hybrid DFT (HSE06) predicts that Nb<sub>2</sub>Ni<sub>4</sub>Al<sub>3</sub>Ge<sub>3</sub> (I4/mmm, No. 139) (pressure: 5 GPa) has a V/N of 13 Å^3/atom. MACE-MPA-0 (machine-learned potential) gives ZnCN2 (I-42d) (at 6 GPa) a V/N of 12 Å^3/atom. As measured, ZnCN2 (I-42d) at ambient pressure has a volume of 13.16 Å³/atom (293 K, diffraction). DFT (r2SCAN) predicts that ZrCuGe2 (P4/nmm) has a V/N of 16 Å^3/atom. r2SCAN-L gives InSb (Cmcm, No. 63) ((010) plane strained biaxially by +3.6%) a V/N of 31 Å^3/atom. As measured, unstrained InSb (F-43m) has a volume of 33.98 Å³/atom (diffraction). vdW-DF2 predicts that NbRuNiCu (Pmmm, No. 47) has a V/N of 15 Å^3/atom. SG4 gives Zn4GaAl (Pmmm) a V/N of 15 Å^3/atom. PET-MAD-S 1.6 (machine-learned potential) predicts that BeZnSe<sub>2</sub> (P3m1, No. 156) (uniaxial strain ∥ [0001]: -1.5%) has a V/N of 20 Å^3/atom. MS-PBEl predicts that Sr<sub>2</sub>CaNi<sub>3</sub>Si<sub>6</sub> (C2/m, No. 12) has a V/N of 19 Å^3/atom. hybrid DFT (HSE06) gives Ga<sub>5</sub>NAs<sub>4</sub> (I-4, No. 82) a V/N of 20 Å^3/atom. hybrid DFT (HSE06) gives Y<sub>4</sub>Hf<sub>3</sub>ZrSb<sub>4</sub> (C2/m, No. 12) a V/N of 25 Å^3/atom. DFT (r2SCAN) gives Sb<sub>2</sub>Te<sub>2</sub>Se (Immm, No. 71) a V/N of 32 Å^3/atom. Measurements on Sb2Te2Se (R-3m) find a volume of 30.32 Å³/atom (302 K, diffraction). DFT (PBEsol) gives ordered Ba<sub>0.5</sub>Sr<sub>0.5</sub>Au (P4/mmm, No. 123) a V/N of 28 Å^3/atom. r2SCAN+D3(BJ) predicts that AlSe<sub>2</sub> (C2/m, No. 12) has a V/N of 22 Å^3/atom. hybrid DFT (HSE06) predicts that PtSi<sub>2</sub> (Pnnm, No. 58) has a V/N of 16 Å^3/atom. DFT (PBEsol) predicts that Mo6IrAl (Pm-3) has a V/N of 15 Å^3/atom. DFT (PBEsol) predicts that gamma′-Ni3Al (Pm-3m) (+2% uniaxial strain along [001]) has a V/N of 11 Å^3/atom. PET-MAD-S 1.6+D3(BJ) (machine-learned potential) predicts that BaYTe2F (P4/mmm) has a V/N of 32 Å^3/atom. DFT (r2SCAN) gives YScAg<sub>2</sub>Ge<sub>2</sub> (P3m1, No. 156) a V/N of 20 Å^3/atom. HSE03 gives NiCu4 (I4/m) a V/N of 12 Å^3/atom. DFT (PBEsol) gives CaPdAs (P-6m2) a V/N of 21 Å^3/atom. DFT-LDA gives InGaTe<sub>3</sub> (Cmc2<sub>1</sub>, No. 36) a V/N of 31 Å^3/atom. DFT (PBEsol) gives CsNa<sub>2</sub>Bi (Pmmn, No. 59) a V/N of 40 Å^3/atom. PET-MAD-S 1.6 (machine-learned potential) gives Mg2Si (Fm-3m) (-1.2% uniaxial strain along [001]) a V/N of 21 Å^3/atom. Experiment gives unstrained Mg2Si (Fm-3m) a volume of 21.22 Å³/atom (diffraction). OFR2 gives ordered In<sub>0.8</sub>Al<sub>0.2</sub>As (R3m, No. 160) a V/N of 27 Å^3/atom. DFT (r2SCAN) predicts that CoAl2Cu (P4/mmm) has a V/N of 12 Å^3/atom. DFT (PBEsol) gives Ga<sub>4</sub>BP<sub>4</sub>Sb (R3m, No. 160) a V/N of 20 Å^3/atom. PET-OMat-S (machine-learned potential) predicts that HgMg<sub>3</sub>Se<sub>3</sub>Te (P3m1, No. 156) has a V/N of 29 Å^3/atom. PET-MAD-S 1.6 (machine-learned potential) predicts that YScAg3 (Cmcm) has a V/N of 21 Å^3/atom. DFT (r2SCAN) predicts that Al<sub>3</sub>B<sub>4</sub>N<sub>7</sub> (R3m, No. 160) (pressure: 10 GPa) has a V/N of 8 Å^3/atom. DFT (PBEsol) predicts that In<sub>5</sub>Al<sub>2</sub>Sb<sub>7</sub> (I-4m2, No. 119) has a V/N of 33 Å^3/atom. PET-OMat-S (machine-learned potential) predicts that Sr<sub>3</sub>La<sub>3</sub>AlGa<sub>2</sub>Si<sub>3</sub> (C2, No. 5) has a V/N of 28 Å^3/atom. DFT-LDA gives GeClBr (C2/m, No. 12) (pressure: 4 GPa) a V/N of 23 Å^3/atom.